Within evGW0@r2SCAN, CdZn5Te6 (space group P-4m2) is found to have a calculated min. direct gap of 2.288 eV.
ZnGeO3 (space group R32) was studied in r2SCAN+rVV10, where its calculated min. direct gap equals 2.608 eV.
Within M08-HX, orthorhombic Sc2S2Te (space group No. 71) ((100) biaxial strain, ε = +3%) is found to have a calculated min. direct gap of 4.637 eV.
Within rVV10, KSnS3 (space group P-1) is found to have a calculated min. direct gap of 1.577 eV.
rhombohedral indium monosulfide (InS) (space group No. 166) (under +4.5% shear between [11-20] and [0001]) was studied in PBEsol+D3, where its calculated min. direct gap equals 0.707 eV. As measured, unstrained InS (Pnnm) has a smallest direct gap of 2.45 eV (single crystal, 290 K, electroreflectance).
Within r2SCAN+D3(BJ), monoclinic HSbS2 (space group No. 12) ((010) biaxial strain, ε = +1.6%) is found to have a calculated min. direct gap of 1.778 eV.
monoclinic Sc3AsS2Se4 (space group No. 8) (under uniaxial strain of +2.25% in the [010] direction) was studied in HSE03, where its calculated min. direct gap equals 1.491 eV.
Within HSE06 hybrid DFT, rhombohedral Ba3P2Se8 (space group No. 166) is found to have a calculated min. direct gap of 1.385 eV.